First-principles data

1. KMnSb (P4/nmm, no. 129): PBEsol polycrystalline shear modulus in the Voigt-Reuss-Hill approximation 16.37 GPa, Hill Young's modulus E_H 40.36 GPa, highest spin magnetic moment among all atomic sites 3.727 Bohr magnetons, Poisson's ratio from the Hill-averaged bulk and shear moduli 0.233, longitudinal sound speed in the polycrystalline material 3.296 km s⁻¹; vs experimental value: ordered moment 4.1 μB (powder, for Mn, 11 K, neutron diffraction)
2. InScAl₂O₆ (P2₁/c, no. 14): SevenNet-0+D3(BJ) (machine-learned potential) polycrystalline shear modulus in the Voigt-Reuss-Hill approximation 66.32 GPa, Hill Young's modulus E_H 173.1 GPa
3. CaGa₂ (Fd3̄m, no. 227): PET-OMat-S (machine-learned potential) polycrystalline shear modulus in the Voigt-Reuss-Hill approximation 36.88 GPa, Hill Young's modulus E_H 85.52 GPa, C11 89.67 GPa, C12 17.96 GPa, C44 37.57 GPa, Poisson's ratio from the Hill-averaged bulk and shear moduli 0.160
4. Cd₄Te₃Se (P4̄3m, no. 215): LDA polycrystalline shear modulus in the Voigt-Reuss-Hill approximation 15.26 GPa, Hill Young's modulus E_H 41.45 GPa, C11 60.97 GPa, C12 42.64 GPa, C44 21.47 GPa
5. Sr₂ZrRuO₆ (C2/m, no. 12): MACE-MPA-0 (machine-learned potential) polycrystalline shear modulus in the Voigt-Reuss-Hill approximation 54.32 GPa, Hill Young's modulus E_H 145.8 GPa, Poisson's ratio from the Hill-averaged bulk and shear moduli 0.342, longitudinal sound speed in the polycrystalline material 6.294 km s⁻¹, transverse acoustic velocity v_T in polycrystalline form 3.084 km s⁻¹, Debye characteristic temperature from elastic data 433.4 K
6. Cu2PtWO6 (R-3): PET-OMat-S (machine-learned potential) polycrystalline shear modulus in the Voigt-Reuss-Hill approximation 70.14 GPa, Hill Young's modulus E_H 187.0 GPa
7. beta-quartz SiO₂: BKS (force field) polycrystalline shear modulus in the Voigt-Reuss-Hill approximation 23.90 GPa, Hill Young's modulus E_H 68.53 GPa, Poisson's ratio from the Hill-averaged bulk and shear moduli 0.434, longitudinal sound speed in the polycrystalline material 9.216 km s⁻¹, transverse acoustic velocity v_T in polycrystalline form 3.150 km s⁻¹, Debye characteristic temperature from elastic data 444.6 K; vs experimental value: shear modulus 41.5 GPa (beta quartz), Young's modulus 99.1 GPa (high quartz, high-temperature phase), Poisson's ratio 0.194 (beta quartz), longitudinal speed of sound 6.964 km/s (β-quartz, single crystal, 1000 K, Hill average from single-crystal constants, resonance), transverse speed of sound 4.015 km/s (β-quartz, single crystal, 1000 K, Hill average from single-crystal constants, resonance); SiO2 (amorphous): Debye temperature 494 K (from elastic constants, calculated from average sound velocity)
8. In4PAsSb2 (Aem2): SevenNet-0 (machine-learned potential) polycrystalline shear modulus in the Voigt-Reuss-Hill approximation 13.16 GPa, Hill Young's modulus E_H 35.63 GPa, maximum zone-centre phonon frequency ω_max of the modelled cell 275.9 cm⁻¹, total-energy difference E − E(ordered I4̄) 0.115 meV/atom
9. Sn₃C₂Ge (I4̄m2, no. 119): PET-OMAD-S (machine-learned potential) polycrystalline shear modulus in the Voigt-Reuss-Hill approximation 46.04 GPa, Hill Young's modulus E_H 118.5 GPa, C11 145.3 GPa, C12 61.16 GPa, C13 70.54 GPa, C33 137.8 GPa
10. Li₂SnWO₆ (P4/m, no. 83): PET-OMAD-S (machine-learned potential) polycrystalline shear modulus in the Voigt-Reuss-Hill approximation 81.79 GPa, Hill Young's modulus E_H 206.3 GPa, C11 215.1 GPa, C12 111.5 GPa, C13 57.63 GPa, C33 442.1 GPa
11. ZrWC (Pm, no. 6): PET-MAD-S 1.6 (machine-learned potential) polycrystalline shear modulus in the Voigt-Reuss-Hill approximation 111.9 GPa, Hill Young's modulus E_H 286.6 GPa, maximum zone-centre phonon frequency ω_max of the modelled cell 568.2 cm⁻¹, total-energy difference E − E(ordered Ima2) -29.31 meV/atom
12. Sn5Si3 (P-43m): PET-OMat-S (machine-learned potential) polycrystalline shear modulus in the Voigt-Reuss-Hill approximation 30.56 GPa, Hill Young's modulus E_H 75.05 GPa, C11 75.43 GPa, C12 31.28 GPa, C44 38.00 GPa, Poisson's ratio from the Hill-averaged bulk and shear moduli 0.228
13. Mg₂SnPCl₃ (P4/mmm, no. 123): PET-MAD-S 1.6 (machine-learned potential) polycrystalline shear modulus in the Voigt-Reuss-Hill approximation 27.13 GPa, Hill Young's modulus E_H 69.06 GPa, C11 110.8 GPa, C12 27.70 GPa, C13 22.03 GPa, C33 92.65 GPa
14. NbNi2Ga (P4/mmm): PET-OMat-S (machine-learned potential) polycrystalline shear modulus in the Voigt-Reuss-Hill approximation 69.93 GPa, Hill Young's modulus E_H 184.9 GPa, C11 236.0 GPa, C12 143.5 GPa, C13 144.7 GPa, C33 219.9 GPa
15. HgSiSb2 (R3m): PET-OMAD-S (machine-learned potential) polycrystalline shear modulus in the Voigt-Reuss-Hill approximation 8.22 GPa, Hill Young's modulus E_H 23.30 GPa, C11 55.59 GPa, C12 47.73 GPa, C13 35.41 GPa, C33 76.87 GPa
16. diamond cubic Si (Fd-3m): SCC-DFTB (tight binding) polycrystalline shear modulus in the Voigt-Reuss-Hill approximation 61.96 GPa, Hill Young's modulus E_H 153.4 GPa, relative energy vs. the Cmcm polymorph -129.1 meV/atom, Poisson's ratio from the Hill-averaged bulk and shear moduli 0.238, empirical Vickers hardness estimate 9.355 GPa; vs experimental value: shear modulus 64.5 GPa, Young's modulus 163 GPa, Poisson's ratio 0.279, microindentation hardness 1100 kgf/mm² (293 K, as cast)